Calculated properties

[r2SCAN+rVV10] rhombohedral NaNCO(11-20) surface (R3m, no. 160), 3.5 Å film: computed band gap Eg = 5.57 eV
[GLLB-SC] Ba2ZrHfO6 (Fm-3m): computed band gap Eg = 6.40 eV
[DFT-PBE] Cu (copper), (001) face, 5.3 Å film: computed band gap Eg = 0.00 eV [experimental value: bulk Cu (Fm-3m): band gap 0 eV (a metal, no gap)]
[HSE06@PBE] rhombohedral NaLiNb2O6 (R3, no. 146): computed band gap Eg = 5.13 eV
[DFT-PBE] rock-salt PbS (Fm-3m), (001) surface, 5.9 Å film: computed band gap Eg = 1.66 eV [experimental value: bulk PbS (Fm-3m): band gap 0.41 eV (bulk)]
[PBE0] InAlO3 (R32): computed band gap Eg = 4.69 eV
[HSE06@PBE] rhombohedral MoSeTe (R3m, no. 160), 2D slab, 3 layers: computed band gap Eg = 0.75 eV
[HSE06@PBE] rutile-type zirconium dioxide: computed band gap Eg = 5.61 eV [experimental value: ZrO2 (phase not stated): band gap 5.6 eV (nominal reported gap)]